Calculated properties

## wurtzite InP in P63mc, -0.8% uniaxial strain along [11-20]
DFT-HSE06 results
calculated minimum direct band gap: 1.416 eV
strain energy: 0.495 meV atom⁻¹
tension-positive uniaxial stress: -0.774 GPa
experiment: InP (P63mc): band gap = 1.42 eV (nanostructure, 300 K, photoluminescence)

## Nb4CP2N in P-3m1
DFT-PBEsol results
incompressibility: 241 GPa

## SrLiAs in P63/mmc
optB88-vdW results
incompressibility: 41 GPa

## lead zirconium oxide (Pb4Zr3O10) in I4/mmm
r²SCAN+rVV10 results
directionally averaged hole effective mass (harmonic mean): 0.614 m_e

## Ba2Li intermetallic in I4/mcm
PET-MAD-S 1.6 (machine-learned potential) results
elastic stiffness c44: 8.28 GPa
Voigt-Reuss-Hill Poisson ratio ν_VRH: 0.199
longitudinal wave velocity of the polycrystalline aggregate: 2.373 km/s
transverse sound velocity v_t of the polycrystalline aggregate: 1.454 km/s
Debye temperature from elastic constants: 129.6 K

## chalcopyrite AgInS2 in I-42d, +2% uniaxial strain along [100]
DFT-r2SCAN results
remark: without LO-TO splitting
highest phonon wavenumber at q = 0 (without LO–TO splitting): 323 cm-1

## W2SnS3Se3 in Cm, +1.6% (001) biaxial strain
r²SCAN+D3(BJ) results
distance from S to its farthest first-shell neighbor: 2.720 Å
ε_zz (z normal to the (001) plane): -0.990 %

## ScNbMoGa intermetallic in P4mm
r²SCAN-L results
density of states within about 0.2 eV of the Fermi energy: 0.715 states/eV per atom
Fermi velocity averaged over the Fermi surface: 3.084 10⁵ m/s

## LuRuSn in P4/nmm, on the lattice of LaRuSn
DFT-r2SCAN results
avg. NN distance r_NN: 2.827 Å
Lu-site bond length averaged over the 10 nearest neighbours: 3.190 Å

## gallium aluminum phosphide (GaAl2P3) in Cmc2_1
DFT-PBEsol results
V/N: 20 Å³/atom

## Li2ZnCl4 in P-42m
PET-OMAD-S+D3(BJ) (machine-learned potential) results
V/N: 21 Å³/atom
experiment: Li2ZnCl4 (Fd-3m): volume = 19.77 Å³/atom (diffraction)

## LaIrZn intermetallic in P-6m2, uniaxially strained by +1.6% along [1-100]
PET-MAD-S 1.6 (machine-learned potential) results
remark: without LO-TO splitting
highest phonon wavenumber at q = 0 (without LO–TO splitting): 205 cm-1